First-principles data

## tetragonal Fe3GaAl2 [P4/mmm, tetragonal], (001) biaxial strain, ε = -3.6%
v2-sregTM results
magnetic moment: 0.37 μ_B/atom

## orthorhombic Hf2SnVO8 [Cmm2, orthorhombic]
PBEsol results
magnetic moment: 0.08 μ_B/atom

## L12 Ni3Fe
PBEsol results
magnetic moment: 1.18 μ_B/atom
measured: saturation moment per atom = 1.2 μB (Cu3Au type, 0 K, ordered state)

## monoclinic CoPt3 [C2/m, monoclinic], (001) biaxial strain, ε = +1.2%
mBEEF results
remark: doubtful: the run may have ended in a false, metastable or unconverged electronic or spin state
magnetic moment: 0.70 μ_B/atom
measured: unstrained Co0.25Pt0.75 (Pm-3m): saturation moment per atom = 0.7 μB